DFT results

Experimentally, unstrained KF (Fm-3m) has a band gap of 11.0 eV.
Q: What does DFT-PBE give for rock-salt potassium fluoride ((001) biaxial strain, ε = -1.5%)?
A: The calculated minimum direct energy gap is 6.389 eV.

Q: What does DFT-PBE give for SrSnGe (space group P-6m2)?
A: The E_f is -0.41 eV/atom.

Task: estimate the r2SCAN+D3(BJ) result for tetragonal ordered ZnS0.5Se0.5 (space group P-4m2).
Answer: calculated minimum direct energy gap 2.260 eV

Task: estimate the DFT-PBEsol result for rhombohedral ZrSiC2 (space group R3m) (pressure: 10 GPa) (remark: without LO-TO splitting).
Answer: highest phonon wavenumber at q = 0 (without LO–TO splitting) 815 cm^-1

Task: estimate the PET-MAD-S 1.6 (machine-learned potential) result for rhombohedral HfNbC (space group R3m).
Answer: elastic stiffness constant C11 292.7 GPa, elastic stiffness constant C12 97.68 GPa, elastic stiffness constant C13 90.64 GPa, elastic stiffness constant C33 290.0 GPa and elastic stiffness constant C44 -25.88 GPa

When unstrained AlAs (F-43m) is measured, the volume is 22.67 Å³/atom (diffraction).
Task: estimate the r2SCAN+D3(BJ) result for zinc-blende AlAs (space group F-43m) (+1.6% uniaxial strain along [001]).
Answer: V/N 22.8 Å^3/atom

Experiment gives PdTe (P63/mmc) a volume of 21.17 Å³/atom (diffraction).
Q: What does DFT-r2SCAN give for kotulskite (palladium monotelluride) (space group P63/mmc)?
A: The V/N is 21.7 Å^3/atom.

Q: What does DFT-PBEsol give for trigonal MgZn2O3 (space group P3m1) (+0.5% [0001] uniaxial strain)?
A: The V/N is 11.8 Å^3/atom.

Q: What does DFT (LDA) give for NbRu2Ir (space group P4/mmm)?
A: The DOS within ~0.2 eV of EF is 0.891 states/eV per atom and the mean carrier speed at the Fermi energy is 4.954 10⁵ m/s.

Task: estimate the DFT-PBEsol result for tetragonal GaBP2 (space group P-4m2) (pressure: 4.5 GPa) (remark: doubtful: the gap is so narrow that the bands may be crossed or inverted).
Answer: calculated electronic band gap 0.12 eV

Q: What does DFT-r2SCAN give for CdZnS2 (space group P-4m2)?
A: The CBM effective mass is 0.17 mₑ.

Experimentally, Os (P63/mmc) at ambient pressure has a volume of 13.99 Å³/atom (diffraction).
Q: What does DFT-PBE give for Os (space group P63/mmc) (at 6 GPa)?
A: The V/N is 14.1 Å^3/atom.

Q: What does DFT-r2SCAN give for cubic ordered In0.75Ga0.25Sb (space group P-43m)?
A: The V/N is 33.6 Å^3/atom.

Q: What does LAK give for tetragonal SrAg2Si2 (space group I4/mmm)?
A: The DOS within ~0.2 eV of EF is 0.292 states/eV per atom.

Task: estimate the DFT-PBE result for tetragonal WCo2Ag (space group P4/mmm) (constrained to the TaCo2Ag lattice).
Answer: calculated electronic band gap 0.00 eV

Task: estimate the DFT-PBE result for zinc-blende ZnSe (space group F-43m) (-2.4% strain along the [001] axis, no transverse cell relaxation).
Answer: total energy per atom referenced to zero strain 3.070 meV per atom and axial stress under uniaxial loading (tensile positive) -1.757 GPa